First-principles data

* Ta2Pd (#69): PET-OMat-S (machine-learned potential) lowest zone-center optical phonon frequency (negative if imaginary) 69.14 cm-1
* RuIr2CuAl4 (#99): r2SCAN+D3(BJ) V/N 13.0 Å³/atom
* KAgZn3O4 (#8): r2SCAN meta-GGA V/N 13.5 Å³/atom
* ScNb2Ru3 (#123): OFR2 calculated electronic band gap 0.00 eV
* CuAlSeS (#6): DFT (PBEsol) heat of formation -0.57 eV atom⁻¹
* La2Sc4InGa5 (#139): r2SCAN meta-GGA V/N 21.8 Å³/atom
* Nb3Mo3N4 (#99): PET-OMat-S (machine-learned potential) Voigt–Reuss–Hill shear modulus 135.5 GPa, E_Hill 352.2 GPa, second-order elastic constant C11 481.9 GPa, second-order elastic constant C12 279.6 GPa, second-order elastic constant C13 156.2 GPa, second-order elastic constant C33 497.8 GPa
* K2HfWO6 (#225): r2SCAN meta-GGA density 6.894 g cm⁻³, average nearest-neighbor distance 2.124 angstrom, length of lattice vector a 8.026 angstrom, average K-site bond length (3 nearest neighbors) 2.838 angstrom
* Cs4Cu4Te3Se (#8): r2SCAN meta-GGA (remark: without LO-TO splitting) highest optical phonon frequency at Γ 305 cm-1
* GaAlNP (#160): HSE06 hybrid DFT DOS within ~0.2 eV of E_F 0.030 states/eV per atom, Voigt–Reuss–Hill shear modulus 68.15 GPa, E_Hill 172.1 GPa, second-order elastic constant C11 214.3 GPa, second-order elastic constant C12 66.47 GPa, second-order elastic constant C13 61.81 GPa
* Ru2Co2PtNi (#123): HSEsol V/N 12.7 Å³/atom
* ZnHg2Te3 (I-4m2): r2SCAN meta-GGA density 7.114 g cm⁻³, average nearest-neighbor distance 2.754 angstrom, length of lattice vector a 4.526 angstrom, c-axis length 19.35 angstrom, average Zn-site bond length (4 nearest neighbors) 2.679 angstrom
* In2GaP3 (P3m1): GW (G₀W₀@PBE) calculated E_g (direct) 1.101 eV
* Cs2AgRhF6 (#225): SevenNet-0 (machine-learned potential) longitudinal sound speed in the polycrystalline material 3.388 km/s, transverse acoustic velocity v_T in polycrystalline form 1.515 km/s, θ_D from the mean sound velocity 193.2 K
* MnPd2 (#12): BEEF-vdW (remark: not the ground state) DOS within ~0.2 eV of E_F 0.419 states/eV per atom, spin polarization near E_F -17.81 %, maximum spin magnetic moment on a single atom 3.996 μ_B [measured: MnPd2 (orthorhombic, Pnma): ordered moment 4 μB (powder, for Mn, sample with 32 at% Mn, neutron diffraction)]
* Cu3PtNi2 (#156): v2-sregTM magnetic moment 0.18 μB/atom
* Cu2In3 (P-3m1): PET-OMat-S (machine-learned potential) second-order elastic constant C44 11.99 GPa, ν_H 0.452, longitudinal sound speed in the polycrystalline material 2.938 km/s, transverse acoustic velocity v_T in polycrystalline form 0.870 km/s, θ_D from the mean sound velocity 108.6 K
* KRhSe2 (P-3m1): HSE06 hybrid DFT calculated electronic band gap 1.84 eV
* ZnHgTi2O6 (#146), uniaxial ε_[0001] = +2.4%, ε_⊥ = 0: r2SCAN meta-GGA calculated E_g (direct) 2.841 eV
* ordered ZnS0.6Te0.4 (#44): BLYP+U calculated electronic band gap 0.93 eV
* NaTlS (#156): PET-OMat-S (machine-learned potential) (remark: without LO-TO splitting) highest optical phonon frequency at Γ 196 cm-1
* Cd2Nb2S7 (#12): r2SCAN meta-GGA heat of formation -0.80 eV atom⁻¹
* Cu8Ge (#139): DFT (PBEsol) DOS within ~0.4 eV of E_F 0.301 states/eV per atom
* hexagonal close-packed Ar, under an applied pressure of 4 GPa: r2SCAN+D3(BJ) V/N 26.0 Å³/atom
* Ga3AlSeTe2S3 (#8): vdW-DF2 DOS within ~0.4 eV of E_F 0.083 states/eV per atom
* Ti2NbTa3N6 (#146): MS-PBEl DOS within ~0.4 eV of E_F 0.382 states/eV per atom
* ZrTaSi (#129): r2SCAN meta-GGA electrical resistivity at 300 K 14.7 μΩ cm
* Ca3Al4Sn2 (#189): HISS calculated electronic band gap 0.00 eV
* ZrCdAg2 (I-4m2): optB88-vdW (remark: doubtful: it includes the strain energy of another functional's geometry) heat of formation -0.05 eV atom⁻¹
* LiYSSe (#160): r2SCAN meta-GGA calculated E_g (direct) 3.247 eV
* MgGeO3 (#11): HSE06+D3 (remark: without LO-TO splitting) highest optical phonon frequency at Γ 887 cm-1 [measured: MgGeO3 (R-3): highest zone-centre phonon 719 cm⁻¹ (powder, 293 K, Raman spectroscopy)]
* Ca4Cu4Sb3As (#107): DFT (PBEsol) longitudinal sound speed in the polycrystalline material 4.365 km/s, transverse acoustic velocity v_T in polycrystalline form 2.492 km/s, θ_D from the mean sound velocity 297.2 K